DFT results

PBEsol run on SrPtSb3 [Fmm2] finished: calculated energy gap = 0.0 eV
HSEsol run on LiCuO₂(100) [C2/m], 5.0 Å film (remark: doubtful: the step to a band edge, which was taken from another method's bands, may not hold here) finished: calculated energy gap = 2.5 eV
revPBE run on ordered Na₀.₅Li₀.₅Ta₀.₅Nb₀.₅O₃ [R3] finished: calculated energy gap = 4.2 eV
PBEsol run on Ru, thin film exposing the (0001) face, about 9 Å thick, with Rh for the outermost Ru finished: calculated energy gap = 0.0 eV
PBE0 run on ordered In₀.₅Al₀.₅Sb [P4̄m2] finished: calculated energy gap = 2.0 eV
HSE06@PBE run on Sn₂GeSeTe₂(112̄0) [P3m1], 4.3 Å film finished: calculated energy gap = 1.2 eV
PBE run on Au3In2Sb [C2/m], (010) surface, 10.5 Å film finished: calculated energy gap = 0.0 eV
PBE run on YInGa₄Al₂N₈ [Cm] finished: calculated energy gap = 1.6 eV
rVV10 run on HfSnSe₂Te₂ [P2/m], 2D sheet, 2 layers finished: calculated energy gap = 0.0 eV
LDA run on ordered Zr₀.₅Ti₀.₅PtSi(100) [Pmn2₁], 5.8 Å film finished: calculated energy gap = 0.0 eV
r²SCAN+rVV10 run on WMo₂(0001) [P3̄m1], 5.4 Å film finished: calculated energy gap = 0.0 eV
PBE run on WZrMo2Se8 [Pmm2] finished: calculated energy gap = 0.0 eV
LAK run on PbSe, thin film exposing the (110) face, about 9 Å thick finished: calculated energy gap = 1.5 eV
HSE06 run on PbSnSe₂(100) [P4/nmm], 4.3 Å film finished: calculated energy gap = 1.9 eV
PBE0 run on LaScTa₂O₈ [C222] finished: calculated energy gap = 4.7 eV
PBE run on ordered Ge₀.₅Si₀.₅O₂(010) [Cmmm], 15.3 Å film finished: calculated energy gap = 2.3 eV
HSE06+D3(BJ) run on Zn₂PI [R3m] finished: calculated energy gap = 1.7 eV
HSE06@PBE run on ordered Mg₀.₅Zn₀.₅O(100) [Pmn2₁], 8.2 Å film finished: calculated energy gap = 3.9 eV; vs experiment: Mg0.5Zn0.5O (alloy, P63mc): band gap 4.5 eV (film)
r²SCAN run on PtHgPb4 [I422], (100) surface, 15.1 Å film finished: calculated energy gap = 0.0 eV
HSE06@PBE run on chalcopyrite ZnSnP₂ finished: calculated energy gap = 1.7 eV; vs experiment: band gap 1.62 eV
PBEsol run on ordered Sc₀.₅Al₀.₅N(112̄0) [R3̄m], 9.1 Å film finished: calculated energy gap = 0.9 eV
PBE0@PBE run on InGaAlP₃ [Cm] finished: calculated energy gap = 2.9 eV
HSE06@PBE run on ordered InSe₀.₅S₀.₅ [P3m1] finished: calculated energy gap = 1.1 eV
PBE run on MgLa2TiO6 [R-3], (11-20) surface, 11.1 Å film finished: calculated energy gap = 3.2 eV
r²SCAN run on NaCl-type LaAs(001), 15.3 Å film (remark: doubtful: so small a gap may close between the k-points) finished: calculated energy gap = 0.1 eV
GW (G0W0@PBEsol) run on Rb₂TeSe₄ [C2/m] finished: calculated energy gap = 1.5 eV
PBE+rVV10L run on BiTa2Ge2Sb [P4mm] finished: calculated energy gap = 0.0 eV
WC run on Mg3Zn2O5 [I4/mmm], (110) surface, 6.4 Å film finished: calculated energy gap = 2.0 eV
HSE06@PBE run on Hf2SnGeO8 [I-4m2] finished: calculated energy gap = 4.8 eV
HSE06@PBE run on Re₃S₄Cl [P1̄], 2D sheet, 2 layers finished: calculated energy gap = 2.1 eV
PBEsol run on bcc In(110), 7.9 Å film finished: calculated energy gap = 0.0 eV; vs experiment: bulk In (I4/mmm): band gap 0 eV (a metal, no gap)
HSEsol run on sphalerite-type CdSe finished: calculated energy gap = 1.3 eV; vs experiment: band gap 1.7 eV (zincblende, 300 K)